Compound & Space group & Case & Method & Result & measured \\
\hline
rutile (titania) & - & $\mathrm{In_{Ti}}$ defect, doped with 25% indium & DFT (PBEsol) & a-axis length 4.675 Å; c 3.041 Å; mean dopant–neighbour distance over the 6 closest atoms 2.130 Å; relative variation of the volume per atom 6.999 % & - \\
ordered Mo$_{0.5}$W$_{0.5}$Se$_{1.5}$Te$_{0.5}$ & P3m1 & $\mathrm{Bi_{Se}}$ defect (site 4 of 6), substitution level 1/18 & PBE+D3(BJ) & a-axis length 3.325 Å; c 26.26 Å; mean dopant–neighbour distance over the 3 closest atoms 2.876 Å; relative variation of the volume per atom 1.048 % & - \\
beta-zirconium monosilicide & Cmcm & - & DFT (PBEsol) & a-axis length 3.728 Å; length of lattice vector b 9.877 Å; c 3.741 Å; calculated density 5.753 g/cm³; mean nearest-neighbour distance 2.576 Å; min. internuclear distance 2.430 Å & a = 3.752, b = 9.9, c = 3.749 Å (powder, Debye-Scherrer X-ray diffraction, on the paper's own axes); ZrSi (Pnma): density = 5.6 g/cm³ \\
WMoS2Te2 & P3m1 & - & PBE+D3(BJ) & a-axis length 3.313 Å; c 12.78 Å & - \\
LiPd$_{2}$Sn & Fm-3m & - & r2SCAN meta-GGA & a-axis length 6.295 Å & a = 6.26 Å (cubic, X-ray diffraction) \\
K$_{2}$Na$_{2}$PCl & Pmn2$_{1}$ & - & DFT (PBEsol) & a-axis length 4.842 Å; length of lattice vector b 8.039 Å; c 8.682 Å; calculated density 1.873 g/cm³; mean nearest-neighbour distance 2.966 Å; average bond length from P to its 9 closest atoms 3.096 Å & - \\
PbCl2-type barium bromide & - & $\mathrm{I_{Br}}$ defect (3-fold site), substitution level 1/16 & r2SCAN meta-GGA & a-axis length 8.379 Å; length of lattice vector b 5.005 Å; c 9.997 Å; mean dopant–neighbour distance over the 3 closest atoms 3.558 Å; relative variation of the volume per atom 1.309 % & - \\
Ge2STe & Cm & C substituting for Ge (site 1 of 2), 1 in 18 & DFT (PBEsol) & a-axis length 7.067 Å; length of lattice vector b 3.947 Å; c 6.757 Å; mean dopant–neighbour distance over the 6 closest atoms 2.697 Å; relative variation of the volume per atom -1.528 % & - \\
Ga$_{3}$As$_{2}$Sb & I-4m2 & - & DFT (PBEsol) & a-axis length 4.115 Å; c 17.41 Å; calculated density 5.414 g/cm³; mean nearest-neighbour distance 2.499 Å; min. internuclear distance 2.478 Å & - \\
SiAl$_{7}$ & P4/mmm & $\mathrm{Cd_{Si}}$ defect, substitution level 1/8 & DFT (PBEsol) & a-axis length 5.670 Å; c 3.985 Å; mean dopant–neighbour distance over the 12 closest atoms 2.880 Å; relative variation of the volume per atom 0.841 % & - \\
potassium hexafluoroplatinate(IV) (K$_{2}$PtF$_{6}$) & P-3m1 & $\mathrm{Cs_{K}}$ defect, substitution level 1/12 & DFT (PBE) & a-axis length 5.944 Å; c 4.813 Å; mean dopant–neighbour distance over the 12 closest atoms 3.086 Å; relative variation of the volume per atom 2.837 % & - \\
BaTiO3 & Amm2 & Fe substituting for Ti, under +0.5% of biaxial strain in the (001) plane, 1 in 6 & DFT (PBE) & a-axis length 4.002 Å; length of lattice vector b 5.838 Å; c 5.813 Å; mean dopant–neighbour distance over the 4 closest atoms 1.914 Å; relative variation of the volume per atom -0.622 % & - \\
δ′-Ti2N & I41/amd & - & DFT (PBE) & a-axis length 4.147 Å; c 8.869 Å & a = 4.198, c = 8.591 Å (delta', ThSi2 type, 298 K, composition about 38 at.% N) \\
GaSc2N3 & P3m1 & - & DFT (PBE) & a-axis length 3.456 Å; c 15.73 Å & - \\
KInSn & F-43m & $\mathrm{Pb_{In}}$ defect, substitution level 1/8 & DFT (PBEsol) & a-axis length 7.313 Å; mean dopant–neighbour distance over the 4 closest atoms 3.218 Å; relative variation of the volume per atom 1.936 % & - \\
ordered Mg$_{0.75}$Zn$_{0.25}$Se & R-3m & - & DFT (PBEsol) & a-axis length 3.823 Å; c 37.45 Å & - \\
MoFe2B4 & Immm & - & DFT (PBEsol) & a-axis length 2.960 Å; length of lattice vector b 3.059 Å; c 12.49 Å & a = 2.987, b = 3.097, c = 12.75 Å (single crystal, 293 K, single-crystal X-ray diffraction, on the paper's own axes) \\
antifluorite diberyllium boride & Fm-3m & - & DFT (PBE) & a-axis length 4.581 Å; calculated density 1.992 g/cm³; mean nearest-neighbour distance 1.984 Å; min. internuclear distance 1.984 Å & a = 4.661 Å (fluorite type), density = 1.89 g/cm³ (theoretical density) \\
tetragonal WSi2 & I4/mmm & Mo substituting for W, under -1.2% of biaxial strain in the (001) plane, 1 in 9 & DFT (PBEsol) & a-axis length 3.165 Å; c 7.853 Å; mean dopant–neighbour distance over the 10 closest atoms 2.594 Å; relative variation of the volume per atom 0.000 % & - \\
bixbyite indium(III) oxide & Ia-3 & - & DFT (PBEsol) & a-axis length 10.16 Å & a = 10.11 Å (cubic) \\
ordered Mg$_{0.5}$Cd$_{0.5}$S & P3m1 & $\mathrm{As_{S}}$ defect (next to 3 Cd and 1 Mg), substitution level 1/18 & r2SCAN meta-GGA & a-axis length 4.088 Å; c 6.695 Å; mean dopant–neighbour distance over the 4 closest atoms 2.592 Å; relative variation of the volume per atom 0.753 % & - \\
ordered NaTa$_{0.5}$Nb$_{0.5}$O$_{3}$ & C2 & - & DFT (PBE) & a-axis length 5.203 Å; length of lattice vector b 9.713 Å; c 5.637 Å; lattice parameter β (conventional cell) 101.6 ° & - \\
VFe & Pm-3m & - & DFT (PBEsol) & a-axis length 2.850 Å; calculated density 7.663 g/cm³; mean nearest-neighbour distance 2.468 Å; min. internuclear distance 2.468 Å & a = 2.91 Å (295 K, experimental value quoted from the Pearson database) \\
Co2Ni3Si10 & Immm & - & r2SCAN meta-GGA & a-axis length 3.770 Å; length of lattice vector b 5.339 Å; c 18.86 Å; calculated density 5.027 g/cm³; mean nearest-neighbour distance 2.297 Å; average bond length from Co to its 8 closest atoms 2.297 Å & - \\